| crystal | symmetry | case | theory | calculated band gap [eV] | observed |
|---|---|---|---|---|---|
| (001) B1 lithium chloride surface | - | 10.1 Å thick layer | revTPSS | 6.22 | bulk LiCl (NaCl structure, Fm-3m): band gap 9.4 eV |
| (010) monoclinic copper germanium sulphide surface | - | 11.1 Å thick layer | LDA | 0.45 | bulk Cu2GeS3 (Cc): band gap 1.65 eV (powder, 295 K, quantum-efficiency edge) |
| (010) Si2GeC surface | Cm, monoclinic | 8.6 Å thick layer | optB88-vdW | 0.00 | - |
| MoSSe | P6_3mc, hexagonal | - | PBE+D3(BJ) | 0.67 | MoSSe (P3m1): optical gap 1.68 eV (film, 1 layer, photoluminescence) |
| Ga3P3H2 | R3m, rhombohedral | atomically thin sheet, 1 layer thick | HSE06 | 2.21 | - |
| (11-20) In3NPSb surface | P3m1, trigonal | 4.0 Å thick layer | PBEsol | 1.35 | - |
| MgSnO2 | P2_1/m, monoclinic | - | HSE06@PBE | 2.60 | - |
| fluorite magnesium difluoride | Fm-3m, cubic | - | HSE06@PBE | 8.39 | MgF2 (P42/mnm): optical gap 11.8 eV (single crystal) |
| (110) CaGeN2 surface | I-42d, tetragonal | 5.7 Å thick layer | HSE06@PBE | 2.89 | - |
| MoW2S3Te3 | - | atomically thin sheet | r²SCAN+D3(BJ) | 1.22 | - |
| chalcopyrite CuAlSe2 | I-42d | (110) surface, 6.0 Å film | r²SCAN0 | 2.48 | bulk CuAlSe2 (chalcopyrite, I-42d): band gap 2.7 eV (298 K) |
| (010) Sc4AlN5 surface | Immm, orthorhombic | 4.4 Å thick layer | HSE03 | 1.69 | - |
| lithium magnesium nitride | - | slab model of the (101) surface, ≈12 Å thick, Li → Ag substitution at the outermost Li sites | HSE06 | 1.00 | - |
| (010) Sb4Se3Te3 surface | C2/m, monoclinic | 8.3 Å thick layer | PBE | 0.83 | bulk Sb2Se1.5Te1.5 (alloy): optical gap 0.09 eV (optical properties) |
| theta-aluminum(III) oxide | - | - | PBE+D4 | 4.50 | band gap 7.4 eV (θ) |
| BaZnBO3F | P-6 | - | r²SCAN0 | 6.31 | optical gap 5.56 eV (UV cut-off) |
| ZnO | P42/mnm | (100) surface, 5.6 Å film | GLLB-SC | 3.32 | ZnO (phase not stated): band gap 3.4 eV (intrinsic, undoped) |
| (110) chalcopyrite magnesium silicon nitride surface | - | 14.7 Å thick layer | PBEsol | 2.76 | bulk MgSiN2 (Pna21): band gap 5.6 eV (X-ray emission and absorption) |
| HfCoNiSi2 | I-4m2, tetragonal | - | AM05 | 0.00 | - |
| ScInN2 | Pmm2 | - | HSEsol | 2.45 | - |
| defect stannite zinc indium selenide | - | - | r2SCAN | 1.35 | ZnIn2Se4 (I-42m): band gap 1.82 eV (film, 293 K, optical absorption) |
| InGa2Al3Te6 | - | sheet | HSE06@PBE | 2.39 | - |
| RuCoAl2 | P4/mmm | (110) surface, 4.1 Å film | PBEsol | 0.00 | - |
| MoReS4 | Cc, monoclinic | - | LDA | 0.00 | - |